First-principles data

Formula & Space group & System & Method & Result & measured \\
\hline
TaVIr10 & C2/m & - & PET-OMat-S (machine-learned potential) & formation energy from the elements -0.36 eV per atom & - \\
BaPtH4 & Immm & - & DFT-PBEsol & average volume per atom 13.6 Å^3/atom & - \\
B33 NiTi & Cmcm & -1.5% biaxial strain in the (001) plane & HSEsol & average volume per atom 12.9 Å^3/atom & unstrained NiTi (P21/m): volume 13.73 Å³/atom (diffraction) \\
AuCl$_6$Cu & R-3 & - & rev-vdW-DF2 & formation energy from the elements -0.42 eV per atom & - \\